DFT results

Within GGA-PBEsol, germanium on the silicon site (Ge_{Si}) in tetragonal SiS₂ (sublattice concentration 1/16) is found to have a theoretical widest gap near the Fermi level of 2.782 eV and a theoretical gap between filled and empty levels of 2.782 eV.
Within GW (G0W0@r2SCAN), a neutral native manganese interstitial (Mnᵢ) in SrB₂MnO₆ (space group R3̄) (40 atoms per supercell) (remark: doubtful) is found to have a theoretical widest gap near the Fermi level of 2.002 eV.
chalcopyrite CuGaTe2 (space group I-42d) (under +2% of biaxial strain in the (001) plane) was studied in r2SCAN meta-GGA, where its theoretical widest gap near the Fermi level equals 0.653 eV and its theoretical gap between filled and empty levels equals 0.653 eV. In the lab, unstrained CuGaTe2 (chalcopyrite, I-42d) shows a band gap of 1.18 eV.
Within r2SCAN+D4, Ga₃Al₃N₄P₂ (space group P4̄m2) is found to have a theoretical widest gap near the Fermi level of 0.820 eV and a theoretical gap between filled and empty levels of 0.820 eV.
Strontium on the indium site (Sr_{In}) in beta-InSe (space group P6₃/mmc) (sublattice concentration 1/16) was studied in CAM-B3LYP (remark: doubtful), where its theoretical widest gap near the Fermi level equals 2.483 eV and its theoretical gap between filled and empty levels equals 2.483 eV. When undoped InSe (P63/mmc) is measured, the band gap is 1.28 eV.
Within DD-r2SCANH, YWN3 (space group R3c) is found to have a theoretical widest gap near the Fermi level of 2.409 eV and a theoretical gap between filled and empty levels of 2.409 eV.
Within HSE06 hybrid DFT, a neutral antimony vacancy (V_{Sb}) (site 5 of 7) in InGa₆Sb₇ (space group P1) (28 atoms per supercell) is found to have a theoretical widest gap near the Fermi level of 0.372 eV and a theoretical gap between filled and empty levels of 0.000 eV.
Within HSE06 hybrid DFT, gallium on the magnesium site (Ga_{Mg}) in MgLa₂O₄ (space group Cmce) (sublattice concentration 1/4) is found to have a theoretical widest gap near the Fermi level of 3.523 eV and a theoretical gap between filled and empty levels of 0.000 eV.
Within HISS, selenium on the oxygen site (Se_{O}) (site 7 of 7) in Eu₂CoS₂Te₂O₁₄ (space group P1̄) (sublattice concentration 1/28) (remark: doubtful) is found to have a theoretical widest gap near the Fermi level of 1.927 eV.
Within HSE06 hybrid DFT, a neutral lithium interstitial defect (Liᵢ) in ordered Cs₁.₅Na₁.₅As (space group R3̄m) (32 atoms per supercell) is found to have a theoretical widest gap near the Fermi level of 0.670 eV and a theoretical gap between filled and empty levels of 0.000 eV.
Ta substituting for Ge in thortveitite-type In2Ge2O7 (space group C2/m) (1 in 8) was studied in r2SCAN meta-GGA, where its theoretical widest gap near the Fermi level equals 2.651 eV and its theoretical gap between filled and empty levels equals 0.000 eV. In the lab, undoped In2Ge2O7 (C2/m) shows a band gap of 4.43 eV.
A neutral copper antisite on the magnesium site (Cu_{Mg}) in MgCuP (space group F4̄3m) (24 atoms per supercell) was studied in DD-r2SCANH, where its theoretical widest gap near the Fermi level equals 1.051 eV and its theoretical gap between filled and empty levels equals 0.000 eV.
Au substituting for Mg in Mg6SnO8 (space group Fm-3m) (1 in 24) was studied in HSE06 hybrid DFT, where its theoretical widest gap near the Fermi level equals 1.972 eV, its theoretical gap between filled and empty levels equals 1.972 eV, its net spin moment of the cell equals 1 μB and its largest spin moment on one atom equals 0.556 μB.
Nickel on the aluminum site (Ni_{Al}) in chalcopyrite CuAlSe₂ (sublattice concentration 1/10) was studied in HSE06 hybrid DFT, where its theoretical widest gap near the Fermi level equals 1.294 eV, its theoretical gap between filled and empty levels equals 0.374 eV, its net spin moment of the cell equals 3 μB and its largest spin moment on one atom equals 1.481 μB. In the lab, undoped CuAlSe2 (I-42d) shows a band gap of 2.6 eV.
Within HISS, a neutral oxygen interstitial defect (Oᵢ) in CdZn₂S₂Se (space group Cm) (36 atoms per supercell) is found to have a theoretical widest gap near the Fermi level of 2.906 eV and a theoretical gap between filled and empty levels of 2.906 eV.
Within r2SCAN meta-GGA, a neutral hydrogen interstitial defect (Hᵢ) in MgCd₆ZnSe₈ (space group I4̄m2) (32 atoms per supercell) is found to have a theoretical widest gap near the Fermi level of 1.141 eV and a theoretical gap between filled and empty levels of 0.000 eV.